Computed values

Within MACE-MPA-0 (machine-learned potential), monoclinic PbSnSeTe in P2/m is found to have a V/N of 31.7 Å³/atom.
Within PET-OMAD-S (machine-learned potential), monoclinic ordered Y4CSe1.5S0.5 in C2/m is found to have a V/N of 23.8 Å³/atom.
Within r²SCAN, Cu4P4As7N in P1 is found to have a V/N of 18.5 Å³/atom.
Within PET-OMat-S (machine-learned potential), Fe2Pt2PdNi3 in C2/m is found to have a V/N of 13.0 Å³/atom.
monoclinic ScVP2O8 in C2/m was studied in GGA-PBEsol, where its V/N equals 11.2 Å³/atom.
Within PET-OMat-S (machine-learned potential), Zr2Ir in I4/mcm is found to have a V/N of 20.5 Å³/atom.
ZrTi3Ni4Ge4 in P-43m was studied in PBE0, where its V/N equals 15.2 Å³/atom.
Within PET-OMAD-S (machine-learned potential), orthorhombic Ga2STe2 in Imm2 is found to have a V/N of 27.7 Å³/atom.
Within r2SCAN+rVV10, tetragonal V4CrCo in P4/mmm is found to have a V/N of 12.2 Å³/atom.
orthorhombic Ta5W in Cmmm was studied in GGA-PBEsol, where its V/N equals 17.3 Å³/atom.
Within r²SCAN, Ti5Mo in P-1 is found to have a V/N of 16.8 Å³/atom.
Within PET-MAD-S 1.6 (machine-learned potential), orthorhombic CsPbIBr2 (cesium lead iodide dibromide) in Pmn21 is found to have a V/N of 41.2 Å³/atom.
Within GGA-PBEsol, NbMoIr3Co3 in Amm2 is found to have a V/N of 13.1 Å³/atom.
Within GGA-PBEsol, Cu2NiAsS4 in I-42m is found to have a V/N of 17.4 Å³/atom.
Y2Ga2Se in C2/m was studied in r²SCAN, where its V/N equals 22.3 Å³/atom.
TiPt2CuAl2 in P2/m was studied in r²SCAN, where its V/N equals 15.0 Å³/atom.
In the lab, TlCl (Pm-3m) shows a volume of 29.68 Å³/atom (diffraction). Within GGA-PBEsol, cubic TlCl (thallium(I) chloride) in Fm-3m is found to have a V/N of 31.6 Å³/atom.
hexagonal NbCu2 in P63/mmc was studied in GGA-PBEsol, where its V/N equals 13.3 Å³/atom.
Within PET-OMat-S (machine-learned potential), monoclinic ordered Cd0.25Zn0.75S0.75Se0.25 in Cm is found to have a V/N of 22.5 Å³/atom.
Within rev-vdW-DF2, orthorhombic VS2 (vanadium disulfide) in Cmce is found to have a V/N of 16.8 Å³/atom.
Within r2SCAN+D3(BJ), orthorhombic ordered Cs0.75Na0.25Te in Immm is found to have a V/N of 48.5 Å³/atom.
Within r2SCAN+D3(BJ), monoclinic ordered In0.25Ga0.75Te0.25Se0.5S0.25 in Pm is found to have a V/N of 26.5 Å³/atom.
monoclinic BaCdSbBr in C2/m was studied in GGA-PBEsol, where its V/N equals 33.5 Å³/atom.
CaZrNi2Sb2 in R3m was studied in GGA-PBEsol, where its V/N equals 19.7 Å³/atom.